Formula, Symmetry, Case, Functional, Remark, Result, lab value
zinc-blende AlAs, F-43m, +0.75% biaxial strain in the (110) plane, PBEsol, -, bulk modulus 69 GPa, "unstrained AlAs (zincblende, F-43m): bulk modulus = 77 GPa"
ordered Sc0.5In0.5N, P-4m2, -0.5% biaxial strain in the (001) plane, PBEsol, -, "elastic constant C13 124.1 GPa; elastic constant C33 173.2 GPa; elastic constant C44 60.00 GPa; energy relative to the unstrained cell 0.339 meV/atom; mean in-plane stress, positive in tension -0.649 GPa; Poisson's ratio (Hill average) 0.362", -
MgHgS2, P-4m2, "+2% biaxial strain in the (001) plane, other dimensions held", r2SCAN, -, computed band gap 1.54 eV, -
LiF, Fm-3m, -, PBEsol, -, volume 8.0 Å³/atom, volume = 8.17 Å³/atom (diffraction)
zinc-blende ZnSe, F-43m, -, PBE, -, volume 23.6 Å³/atom, volume = 22.76 Å³/atom (diffraction)
NbTiCN, P3m1, -, r2SCAN, -, resistivity at 300 K 42.1 μΩ cm, -
NbC, P-6m2, -, r2SCAN, without LO-TO splitting, highest zone-center phonon 496 cm-1, "NbC (Fm-3m): zone-centre TO phonon = 17 THz, or 567 cm⁻¹ (zone-centre optical mode, TO and LO not distinguished)"
cubic ReO3, Pm-3m, "-3% biaxial strain in the (111) plane, other dimensions held", r2SCAN, -, "resistivity times mean free path, ρλ (along c) 12.07 10⁻¹⁶ Ω m²; energy relative to the unstrained cell 45.81 meV/atom; mean in-plane stress, positive in tension -19.83 GPa", -
AlBP2, P-4m2, at 5 GPa, PBEsol, -, change in volume -3.936 %, -
wurtzite aluminum nitride, -, -1.2% biaxial strain in the (0001) plane, revPBE, -, computed smallest direct gap 4.393 eV, "unstrained AlN (wurtzite, P63mc): band gap = 6.2 eV (298 K)"
rock-salt calcium sulfide, Fm-3m, "+1.6% biaxial strain in the (111) plane, other dimensions held", PBEsol, -, mean distance to the nearest neighbour 2.846 Å; shortest distance from S to its first shell of neighbours 2.846 Å; longest distance from S to its first shell of neighbours 2.846 Å, -
ZrGeO4, I41/a, -, PBE, -, electron effective mass 0.85 m_e, -
Nb3Sb, Pm-3n, -, LAK, -, volume 19.4 Å³/atom, volume = 18.19 Å³/atom (diffraction)
C15 LuRh2, Fd-3m, -, PBEsol, without LO-TO splitting, highest zone-center phonon 293 cm-1, -
InCl, Fm-3m, -, HSE06@PBE, -, computed smallest direct gap 1.973 eV, -
ordered Sn0.125Si0.875, R3m, -, PET-OMAD-S (machine-learned potential), -, shear modulus (Hill average) 39.50 GPa; Young's modulus (Hill average) 101.5 GPa; elastic constant C11 137.9 GPa; elastic constant C12 51.27 GPa; elastic constant C13 43.98 GPa; elastic constant C33 151.7 GPa, -
parascandolaite (potassium magnesium fluoride), -, +0.8% biaxial strain in the (001) plane, PET-OMAD-S (machine-learned potential), -, "energy relative to the unstrained cell 0.766 meV/atom; mean in-plane stress, positive in tension 1.182 GPa", -
alpha-beryllium sulfate, -, -1.2% biaxial strain in the (001) plane, LDA, -, computed smallest direct gap 7.382 eV, -
AgMo3, Pm-3m, -, LDA, -, volume 15.0 Å³/atom, -
MgCu2, P6/mmm, -, r2SCAN, -, "resistivity times mean free path, ρλ (mean over directions) 7.345 10⁻¹⁶ Ω m²; resistivity times mean free path, ρλ (in the basal plane) 7.366 10⁻¹⁶ Ω m²; resistivity times mean free path, ρλ (along c) 7.303 10⁻¹⁶ Ω m²; Poisson's ratio (Hill average) 0.309; longitudinal speed of sound in a polycrystal 4.959 km/s; transverse speed of sound in a polycrystal 2.608 km/s", -
TiGa2, P6/mmm, -, WC, doubtful, magnetic moment 0.00 μB/atom, -
B2NP, Amm2, "-4.5% uniaxial strain along [100], other dimensions held", PBE+D3, -, "energy relative to the unstrained cell 35.09 meV/atom; uniaxial stress, positive in tension -23.32 GPa", -
Ta2NbCN2, Amm2, -, PET-OMat-S (machine-learned potential), -, bulk modulus 292 GPa, -
ZrMoN2, P-6m2, -, r2SCAN, -, volume 11.0 Å³/atom, -